Calculated properties

Within r²SCAN, Cu₄Pd₂Co₈NiPt (I4/mmm) is found to have a computed band gap of 0.00 eV.

Within r²SCAN, the TaNb₂W₃(101) surface (P4/mmm) (12.2 Å thin film) is found to have a computed band gap of 0.00 eV.

Sn₃PbSe₂Te₂ (Imm2) was studied in GGA-PBEsol, where its computed band gap equals 0.00 eV.

Within AK13, NaGaTe₂ (I4̄2d) is found to have a computed band gap of 2.51 eV.

Within LDA, a nanosheet of Hf₂SSe₃ (P2/m) (2 ML) is found to have a computed band gap of 0.44 eV. Experimentally, bulk Hf2SSe3 (alloy, P-3m1) has a band gap of 1.35 eV (300 K, optical absorption edge).

Within vdW-DF2, In₃AlGa₂As₃Sb₃ (P31m) is found to have a computed band gap of 0.00 eV.

Within OFR2, Hf₂ZrCo₄Si₄ (Immm) is found to have a computed band gap of 0.00 eV.

A nanosheet of LiO₂Cl (P4₂/ncm) (1 monolayer) was studied in HSE12s, where its computed band gap equals 5.73 eV.

Within r²SCAN, SrAs (P6̄m2) is found to have a computed band gap of 0.21 eV.

Within r2SCAN+D3(BJ)-ATM, Li₂Nb₂Se₃S (P3m1) is found to have a computed band gap of 0.74 eV.

CaRh2Ge2 (P4/nmm) was studied in r2SCAN+SOC, where its computed band gap equals 0.00 eV.

Li₄SO₃H₄ (Pm) was studied in AM05, where its computed band gap equals 3.59 eV.